rhombohedral AlBa2Zn(11-20) surface (space group R3m), slab thickness = 6.7 Å by hybrid DFT (HSE06) => workfunction 2.64 eV
PtTe2 (space group P63mc), sheet, 4 layers by HISS+SOC (remark: doubtful) => workfunction 4.37 eV; vs observed: PtTe2 (1T, P-3m1): work function 4.65 eV (single crystal, (001) face, ultraviolet photoelectron spectroscopy)
monoclinic Mo3S5Se5Ta2 (space group Cm), 2D sheet, 2 monolayers by r2SCAN+D3(BJ) (remark: doubtful) => workfunction 5.69 eV
Co2AgCu2Al5 (space group Cm), (010) surface, 6.0 Å film by DFT (r2SCAN) => workfunction 4.62 eV
tetragonal Al5CoRu4(110) surface (space group P4/mmm), slab thickness = 8.3 Å by DFT (PBEsol) => workfunction 4.82 eV
Mg2Hf2Pt3 (space group R-3m), (10-11) surface, 11.7 Å film by r2SCAN+D3(BJ)-ATM => workfunction 3.30 eV
trigonal Cd2KNaSb2(11-20) surface (space group P-3m1), slab thickness = 7.2 Å by DFT (LDA) => workfunction 4.13 eV
monoclinic Ag8In3(110) surface (space group C2/m), slab thickness = 11.2 Å by DFT (PBEsol) => workfunction 4.16 eV